Computed values

As2 In3 Sb1 (space group No. 1), +0.75% biaxial strain parallel to (010) | DFT-r2SCAN | strain energy: 1.100 meV atom⁻¹ | average in-plane normal stress (+ tensile, − compressive): 0.769 GPa
O4 Te1 Zn1 (space group No. 13) | CHGNet 0.3.0 (machine-learned potential) | bulk modulus K: 98 GPa
orthorhombic barium titanate | DFT-HSE06 | computed bandgap energy: 3.56 eV [experimental value: BaTiO3 (phase not stated): band gap = 3.41 eV (polycrystal, thermal gap extrapolated to 0 K from high-temperature redox enthalpies, high-temperature equilibrium conductivity)]
lanthanum cobalt manganite (space group No. 225) | DFT-HSE06 | largest local magnetic moment (spin contribution): 3.020 Bohr magnetons
Al4 As1 P3 (space group No. 8), with the lattice vectors of Ga4P3As | DFT-HSE06 | computed bandgap energy: 2.20 eV
CaNiSi2O6 (space group C2/c) | MACE-MPA-0 (machine-learned potential) | cell volume per atom: 11.4 Å^3/atom [experimental value: volume = 10.89 Å³/atom (diffraction)]
Ge7Si3 (space group R3m) | GFN1-xTB (tight binding) (remark: doubtful: the gap is so narrow that the bands may be inverted) | electron effective mass: 0.32 mₑ
Al4SbPS3 (space group P-6m2), at 4 GPa | PBE+D3(BJ) | cell volume per atom: 19.5 Å^3/atom
Mg3 O7 Zr2 (space group No. 36) | DFT-PBEsol | computed smallest direct gap: 4.449 eV
Ge2 Te5 Y2 (space group No. 164) | vdW-DF-cx | electron effective mass: 0.61 mₑ
HgTe (space group F-43m) | DFT-PBEsol | cell volume per atom: 34.5 Å^3/atom [experimental value: volume = 33.70 Å³/atom (diffraction)]
rock-salt germanium selenide (space group No. 225) | WC | formation energy from the elements: -0.29 eV atom⁻¹ [experimental value: GeSe (Pnma): formation enthalpy = -50.3 kJ/mol (298.15 K)]
chromium disulfide (space group No. 164) | rev-vdW-DF2 (remark: doubtful: the cells may be in different spin or electronic states, so their differences needn't come from the stated change) | theoretical density: 3.837 g/cm³ | mean nearest-neighbour (NN) spacing: 2.339 Å | cell parameter a: 3.308 Å | minimum Cr–neighbor distance d_min: 2.339 Å
titanium (space group No. 229) | PW91 | density of states within about 0.2 eV of the Fermi energy: 2.305 states/eV per atom | average Fermi velocity: 2.968 10⁵ m/s
Ge1 Si2 (space group No. 164), +1% biaxial strain parallel to (0001) | Tersoff (force field) | strain energy: 2.631 meV atom⁻¹ | average in-plane normal stress (+ tensile, − compressive): 1.994 GPa
Cd1 Hg1 S2 (space group No. 115) | Stillinger-Weber (force field) | cell volume per atom: 25.0 Å^3/atom
Ba4 Cd1 Sn2 Zn1 (space group No. 166) | SevenNet-0 (machine-learned potential) | bulk modulus K: 20 GPa
Cu1 Mn1 Se1 Te1 (space group No. 8) | DFT-PBEsol | net magnetic moment μ: 0.00 μB per atom
La1 Na1 O6 Sn2 (space group No. 225) | MACE-MPA-0+D3(BJ) (machine-learned potential) | frequency of the lowest Γ-point optical mode (negative values denote imaginary frequencies): -243.4 cm^-1
C2 Nb1 Ta1 (space group No. 166), +3% axial strain in the [11-20] direction | PET-OMat-S (machine-learned potential) | cell volume per atom: 11.5 Å^3/atom
copper thiophosphate (space group No. 26) | PBE+D3 (remark: doubtful: it includes the strain energy of another functional's geometry) | formation energy from the elements: -0.23 eV atom⁻¹
Al2 As2 In1 Sb1 (space group No. 8) | DFT-PBE | direction-averaged hole mass m_h (harmonic mean): 0.117 mₑ
CaPbHf2O6 (space group Pmm2) | SevenNet-l3i5 (machine-learned potential) (remark: without LO-TO splitting) | highest Γ-point phonon frequency: 743 cm^-1
B2 MgY (space group Pm-3m) | DFT (LDA) (remark: without LO-TO splitting) | highest Γ-point phonon frequency: 233 cm^-1
cubic perovskite cesium magnesium fluoride, -1.5% axial strain in the [111] direction | PBE+D3(BJ) | cell volume per atom: 14.8 Å^3/atom
B2 CoFe (space group No. 221) | DFT-PBE | net magnetic moment μ: 2.26 μB per atom [experimental value: saturation moment per atom = 2.4 μB (nearly complete atomic order)]
Mo1 Te4 W1 (space group No. 187) | PBEsol+D3(BJ) | computed bandgap energy: 0.49 eV
RbCuFeF6 (space group C2/c) | PBE+U | cell volume per atom: 16.1 Å^3/atom
As2 Sn2 Sr1 (space group No. 166), -0.8% biaxial strain parallel to (0001) | MACE-MPA-0 (machine-learned potential) | strain energy: 0.796 meV atom⁻¹ | average in-plane normal stress (+ tensile, − compressive): -0.558 GPa
GaAl2P3 (space group P3m1), on the lattice of InAl2P3 | PBE+D3(BJ) | direction-averaged hole mass m_h (harmonic mean): 0.262 mₑ
cinnabar (mercury sulfide), -1% biaxial strain parallel to (0001) | PBE+D3(BJ) | electron effective mass: 0.70 mₑ [experimental value: unstrained HgS (zinc blende, F-43m): electron mass = 0.05 m_e]
L21 LuCu2In | PBE+SOC | density of states within about 0.2 eV of the Fermi energy: 0.332 states/eV per atom | average Fermi velocity: 7.098 10⁵ m/s